Compound, Space group, System, experiment, Theory, Remark, Result
Mg3ZnTe4, No. 215, -, -, PBEsol, -, ρ_calc 4.219 g cm⁻³; average nearest-neighbour interatomic distance 2.701 angstrom; unit-cell parameter a 6.344 angstrom; mean nearest-neighbour (NN) distance of zinc for a coordination number of 4 2.654 angstrom; mean nearest-neighbour (NN) distance of magnesium for a coordination number of 4 2.779 angstrom
NbWGe4, P4/mmm, on the lattice of VWGe4, -, PBEsol, -, electron-phonon resistivity at 300 K 15.2 μΩ cm
TiRu, No. 166, -, -, PBEsol, -, K_0 234 GPa
PtCu3, No. 221, under an applied pressure of 12 GPa, -, PW91, doubtful, DOS near E_F (about ±0.2 eV) 0.431 states/eV per atom; average Fermi velocity 5.514 10⁵ m/s
zincblende tantalum(III) nitride, -, -, "TaN (ε, hexagonal, P-62m): band gap 0 eV (a metal, no gap)", PBEsol, -, calculated band-gap energy 0.00 eV
columbium carbide, No. 187, -, NbC (Fm-3m): volume 11.16 Å³/atom (diffraction), PET-MAD-S 1.6 (machine-learned potential), -, average volume per atom 11.7 Å³ per atom
fcc elemental lead, -, -, -, LDA, -, DOS near E_F (about ±0.4 eV) 0.503 states/eV per atom
AlBN2, No. 156, +1.2% equibiaxial strain in (10-10), -, PET-OMat-S (machine-learned potential), -, average volume per atom 8.5 Å³ per atom